1. Ca2CoTaO6 (space group P21/c): r2SCAN+U elastic shear modulus 110 GPa, modulus of elasticity 279 GPa
2. CuIn3Se5 (space group P1), elements: metals: r2SCANh minimum swap energy ΔE$_{swap}$ over pairs of unlike atoms 0.64 eV
3. rhombohedral Hf$_4$N$_3$ (space group R-3m): r2SCAN volume per atom 13.2 Å^3/atom
4. monoclinic YGa$_3$N$_4$ (space group Cm): r2SCAN ρ$_{calc}$ 5.66 g/cc, decomposition energy ΔE$_d$ (compound minus competing phases) 220 meV/atom, atomisation energy per atom 4.73 eV atom⁻¹
5. tetragonal zircon BiVO$_4$ (space group I4$_1$/amd): r2SCAN+rVV10 ρ$_{calc}$ 6.33 g/cc, decomposition energy ΔE$_d$ (compound minus competing phases) 18 meV/atom, atomisation energy per atom 5.30 eV atom⁻¹ [experiment: density 6.25 g/cm³ (dreyerite, X-ray)]
6. triclinic SrWN$_3$ (space group P1), neutral nitrogen vacancy defect, nitrogen-rich environment: r2SCAN formation energy -0.06 eV
7. monoclinic K$_3$ReN$_3$ (space group P2$_1$/c): an optimally tuned hybrid (PBE-based) SR exact-exchange weight from optimal tuning 24.9 %, spread of the WF selected for tuning 5.01 Å²
8. Ag24CoSb7O32 (space group P1): r2SCAN (remark: the magnetic order is undecided) magnetic moment 0.03 Bohr magnetons per atom
9. monoclinic NaGdI$_4$ (space group P2/c): r2SCAN+U ΔSCF, scaled to measurement estimated E$_{abs}$ (Ce³⁺, lowest 4f→5d) 3.17 eV
10. monoclinic ordered CuAlTe$_{0.5}$Se$_{1.5}$ (space group C2): DD-r2SCANH with spin-orbit coupling calculated E$_g$ 2.24 eV
11. CuAlCl4 (space group P-42c), (110) surface: r2SCAN surface energy σ 0.17 J/m2
12. Er2Mn2O7 (space group Fd-3m): r2SCAN (remark: 4f moments left out; the magnetic order is undecided) largest atomic magnetic moment 2.58 Bohr magnetons, μ$_{0M}$ 0.59 T, E(lowest non-FM order) − E(FM) 1 meV per magnetic atom [experiment: saturation moment per atom 1.718 μB (polycrystal, 2 K, magnetisation to 7 T)]
13. ZrTiO4 (space group P21212): DD-r2SCANH with spin-orbit coupling calculated E$_g$ 4.73 eV [experiment: ZrTiO4 (alloy, Pbcn): band gap 3.65 eV (diffuse reflectance at room temperature)]
14. ScHfN2 (space group R-3m), dilute W solute: r2SCAN dissolution energy of tungsten 1.22 eV, solution energy of W at the solubility limit 1.22 eV, change in supercell volume due to one W atom -3.9 Å³
15. triclinic NaC$_5$H$_2$O$_5$N$_3$·2H$_2$O (space group P-1): HSE06 magnetic moment 0.00 Bohr magnetons per atom
16. rhombohedral CdAlBiTe (space group R3m): evGW0 calculated E$_g$ 0.85 eV
17. Ni2O3 (space group R-3c): r2SCAN+U bulk modulus B 205 GPa
18. tetragonal Ba$_2$TiO$_4$ (space group I4/mmm): r2SCAN ρ$_{calc}$ 5.99 g/cc, decomposition energy ΔE$_d$ (compound minus competing phases) 15 meV/atom, atomisation energy per atom 6.15 eV atom⁻¹ [experiment: Ba2TiO4 (P21/c): density 5.3 g/cm³ (pycnometric)]
19. triclinic VS$_2$Cl$_2$ (space group P-1), (-111)-oriented surface: r2SCAN+D4 surface energy σ 0.20 J/m2
20. orthorhombic Mg$_2$Pt$_5$Ge (space group Cmmm), (221)-oriented surface: r2SCAN (remark: on (221), O next to Mg and Pt, H to Pt) final-state energy for H$_2$O dissociation onto adjacent sites (r2SCAN) -0.82 eV
21. monoclinic CuPtS$_2$ (space group C2/m): HSE06 calculated E$_g$ 0.48 eV
22. cubic Sn$_6$GeO$_8$ (space group F-43m): r2SCAN ρ$_{calc}$ 5.20 g/cc, decomposition energy ΔE$_d$ (compound minus competing phases) 49 meV/atom, atomisation energy per atom 4.52 eV atom⁻¹
23. InAsSe (space group Pnma): QSGW calculated E$_g$ 1.51 eV
24. monoclinic K$_2$Pb$_2$Te$_3$ (space group C2/c): r2SCAN+rVV10 heat of formation -0.78 eV atom⁻¹
25. triclinic Hg$_7$Cd$_{16}$RhSe$_{16}$S$_8$ (space group P1): r2SCAN+rVV10 largest atomic magnetic moment 1.62 Bohr magnetons, μ$_{0M}$ 0.00 T, E(lowest non-FM order) − E(FM) -7 meV per magnetic atom
26. orthorhombic Cu$_2$MgIn$_2$S$_5$ (space group C222$_1$): r2SCAN+rVV10 elastic shear modulus 25 GPa, modulus of elasticity 67 GPa
27. Ca2YSbO6 (space group P21/c), (11-1) surface: r2SCAN surface energy σ 1.33 J/m2
28. Ag2ZnSiSe4 (space group I-4): HSE06 calculated E$_g$ 2.01 eV
29. trigonal Cs$_3$P$_2$I$_9$ (space group P-3m1), (11-20)-oriented surface: r2SCAN+rVV10 surface energy σ 0.21 J/m2
30. rhombohedral Al$_8$C$_5$N (space group R-3m), (10-11)-oriented surface: r2SCAN (remark: perhaps lowered by a distortion) surface energy σ 0.76 J/m2
31. diopside (CaMgSi2O6) (space group C2/c): DD-r2SCANH offset of the lowest direct gap above the band gap computed with DD-r²SCANH 0.00 eV
32. rhombohedral PbGe(BO$_3$)$_2$ (space group R-3), (01-18)-oriented surface: r2SCAN surface energy σ 0.75 J/m2